crystal	case	experiment	method	average volume per atom [Å^3/atom]
NaCl-type stannous sulfide	3 GPa	SnS (Fm-3m) at ambient pressure: volume = 24.39 Å³/atom (diffraction)	revTPSS	23.2